Calculated properties

| crystal | space group | system | theory | calculated band gap [eV] | experiment |
|---|---|---|---|---|---|
| Pd2Ni2GeSi3 | #6 | (010) plane strained biaxially by +0.75% | GGA-PBEsol | 0.0 | - |
| antifluorite magnesium stannide | - | external pressure of 3 GPa | PBE+D3(BJ) | 0.0 | Mg2Sn (C1, Fm-3m) at ambient pressure: band gap = 0.33 eV |
| cesium iodide | #225 | under biaxial strain of +3% in the (001) plane, other dimensions fixed | GGA-PBE | 3.9 | unstrained CsI (CsCl type, Pm-3m): band gap = 6.1 eV (mostly low-temperature values) |
| HfPtS4 | #10 | (100) plane strained biaxially by -2% | PBE+rVV10L | 0.6 | - |
| rhombohedral KNbO3 | R3m | +0.5% uniaxial strain along [11-20] | GGA-PBE | 2.3 | - |
| Nb3VC2 | P3m1 | +4.5% shear strain between [1-100] and [11-20] | HSE | 0.0 | - |
| cobalt | #225 | (001) plane strained biaxially by -2.4% | r²SCAN | 0.0 | unstrained Co (A1, Fm-3m): band gap = 0 eV (metallic, no gap) |
| LiBeAs | #129 | (110) plane strained biaxially by +1.5% | GGA-PBEsol | 1.0 | - |
| tetragonal NaNbO3 | P4/mbm | +2% biaxial strain in the (110) plane | HSE06@PBE | 3.4 | unstrained NaNbO3 (perovskite, Pbcm): band gap = 3.3 eV |
| tin disulfide | #194 | - | RPBE | 0.0 | SnS2 (hexagonal, P-3m1): band gap = 2.22 eV (300 K) |
| NbPdGe | #129 | - | DFT-LDA | 0.0 | - |
| MoCu3 | #187 | - | GGA-PBE | 0.0 | - |
| aluminum monoiodide | #12 | - | r2SCAN+rVV10 | 0.0 | - |
| LuSi2TaO8 | #82 | (001) plane strained biaxially by +1.2% | GGA-PBE | 3.3 | - |
| InGa2AlO6 | #146 | - | r²SCAN | 3.4 | - |
| barium zinc oxysulfide | #63 | -3% [100] uniaxial strain, lateral dimensions fixed | r2SCAN+D3(BJ)-ATM | 2.7 | unstrained BaZnOS (Cmcm): optical gap = 3.9 eV (give or take 0.3, at an unstated temperature, by diffuse-reflectance spectroscopy) |